DFT results

GFN1-xTB (tight binding) gives SnSi3 [R3m] (+1% uniaxial strain along [11-20]) (remark: without LO-TO splitting) a highest optical phonon frequency at Γ of 457 cm^-1.
PBE+D3(BJ) gives beta-InSe [P63/mmc] (+0.5% biaxial strain in the (0001) plane) (remark: without LO-TO splitting) a highest optical phonon frequency at Γ of 222 cm^-1. As measured, unstrained InSe (P63/mmc) has a highest zone-centre phonon of 227 cm⁻¹ (micro-Raman at room temperature).
LDA predicts that rock-salt ScN [Fm-3m] (remark: without LO-TO splitting) has a highest optical phonon frequency at Γ of 317 cm^-1. Measurements on ScN (Fm-3m) find a highest zone-centre phonon of 340.7 cm⁻¹ (film, spectroscopic ellipsometry).
MACE-MPA-0 (machine-learned potential) gives Zr4IrCu3 [P4/mmm] (remark: without LO-TO splitting) a highest optical phonon frequency at Γ of 172 cm^-1.
rVV10 gives Pb$_3$SnSe$_2$Te$_2$ [Pm, no. 6] (remark: without LO-TO splitting) a highest optical phonon frequency at Γ of 125 cm^-1.
PW91 predicts that frankdicksonite (barium difluoride) (remark: without LO-TO splitting) has a highest optical phonon frequency at Γ of 236 cm^-1. Experimentally, it has a highest zone-centre phonon of 240.9 cm⁻¹ (fluorite, single crystal, 300 K, Raman spectroscopy).
PBE predicts that PdPtSi [P$\bar{6}$2m, no. 189] (remark: without LO-TO splitting) has a highest optical phonon frequency at Γ of 370 cm^-1.
GFN1-xTB (tight binding) gives ReMo$_3$S$_8$ [Imm2, no. 44] (remark: doubtful: it relaxed to a cell whose proportions differ from the given one's by over 8%; without LO-TO splitting) a highest optical phonon frequency at Γ of 401 cm^-1.
r²SCAN predicts that AgO [P42/mmc] (-0.8% biaxial strain in the (001) plane) (remark: without LO-TO splitting) has a highest optical phonon frequency at Γ of 472 cm^-1.
LDA gives Al$_2$GaAsSb$_2$ [Imm2, no. 44] (remark: without LO-TO splitting) a highest optical phonon frequency at Γ of 354 cm^-1.
PBEsol gives indium monophosphide (+1% uniaxial strain parallel to [111]) (remark: without LO-TO splitting) a highest optical phonon frequency at Γ of 294 cm^-1. Experimentally, unstrained InP (zincblende, F-43m) has a highest zone-centre phonon of 308.2 cm⁻¹ (4.2 K, quoted from earlier work).
PBE gives dicesium tin hexaiodide double perovskite (+2% uniaxial strain parallel to [111]) (remark: without LO-TO splitting) a highest optical phonon frequency at Γ of 150 cm^-1.
PBE gives hafnium(IV) carbide [P6$_3$mc, no. 186] (under biaxial strain of -1.5% in the (0001) plane) (remark: without LO-TO splitting) a highest optical phonon frequency at Γ of 664 cm^-1.
LDA gives β-cobalt monoaluminide (remark: without LO-TO splitting) a highest optical phonon frequency at Γ of 351 cm^-1.
PBE gives Cd$_2$SSe [P3m1, no. 156] (under biaxial strain of -1.5% in the (11$\bar{2}$0) plane) (remark: without LO-TO splitting) a highest optical phonon frequency at Γ of 254 cm^-1.
PBE predicts that WNb [Cmmm, no. 65] (remark: without LO-TO splitting) has a highest optical phonon frequency at Γ of 225 cm^-1.
SevenNet-l3i5 (machine-learned potential) gives CdMgTe$_2$ [R3m, no. 160] (fixed MgZnTe$_2$ cell) (remark: without LO-TO splitting) a highest optical phonon frequency at Γ of 277 cm^-1.
rev-vdW-DF2 predicts that rock-salt lead monoselenide (remark: without LO-TO splitting) has a highest optical phonon frequency at Γ of 41 cm^-1. Experiment gives it a zone-centre TO phonon of 44 cm⁻¹ (300 K).
MACE-MPA-0 (machine-learned potential) gives AlCuRh [Fmmm, no. 69] (remark: without LO-TO splitting) a highest optical phonon frequency at Γ of 347 cm^-1.
r²SCAN gives GaBP2 [P-4m2] (remark: without LO-TO splitting) a highest optical phonon frequency at Γ of 683 cm^-1.
PET-OMat-S (machine-learned potential) predicts that Ta$_3$CrV$_2$C$_6$ [C2/m, no. 12] (remark: without LO-TO splitting) has a highest optical phonon frequency at Γ of 680 cm^-1.
MACE-MPA-0 (machine-learned potential) predicts that Zr$_2$Si$_3$C$_3$Sn$_2$ [R3m, no. 160] (remark: without LO-TO splitting) has a highest optical phonon frequency at Γ of 720 cm^-1.
MACE-MPA-0 (machine-learned potential) predicts that ZrSrN$_2$ [R$\bar{3}$m, no. 166] (remark: without LO-TO splitting) has a highest optical phonon frequency at Γ of 557 cm^-1.
PBEsol predicts that galena (PbS) [Fm-3m] (remark: without LO-TO splitting) has a highest optical phonon frequency at Γ of 68 cm^-1. In the lab, it shows a highest zone-centre phonon of 65 cm⁻¹ (at 300 K).
Stillinger-Weber (force field) gives Hg$_2$CdSeTe$_2$ [P3m1, no. 156] ([1$\bar{1}$00], [11$\bar{2}$0] shear strain component = +5.4%) (remark: without LO-TO splitting) a highest optical phonon frequency at Γ of 238 cm^-1.
MACE-MPA-0 (machine-learned potential) gives TiWO$_4$ [Cmmm, no. 65] (remark: doubtful: it relaxed to a cell whose proportions differ from the given one's by over 8%; without LO-TO splitting) a highest optical phonon frequency at Γ of 667 cm^-1.
PBEsol gives GeSi2 [Imm2] (at 0.5 GPa) (remark: without LO-TO splitting) a highest optical phonon frequency at Γ of 482 cm^-1.
SevenNet-0 (machine-learned potential) predicts that BeNaKF$_4$ [P6$_3$, no. 173] (remark: without LO-TO splitting) has a highest optical phonon frequency at Γ of 837 cm^-1.
PBE predicts that cesium hexachloroplatinate(IV) [Fm$\bar{3}$m, no. 225] (+0.75% uniaxial strain parallel to [001]) (remark: without LO-TO splitting) has a highest optical phonon frequency at Γ of 317 cm^-1. Experimentally, unstrained Cs2PtCl6 (Fm-3m) has a highest zone-centre phonon of 338.9 cm⁻¹ (low-temperature Raman).
PBEsol predicts that Li2SbNbO6 [P4/mmm] (remark: without LO-TO splitting) has a highest optical phonon frequency at Γ of 890 cm^-1.
r²SCAN predicts that ilmenite-type ZnTiO3 [R-3] (remark: without LO-TO splitting) has a highest optical phonon frequency at Γ of 705 cm^-1.
SevenNet-0 (machine-learned potential) gives Nb$_2$TaP$_3$ [P$\bar{3}$m1, no. 164] (remark: without LO-TO splitting) a highest optical phonon frequency at Γ of 322 cm^-1.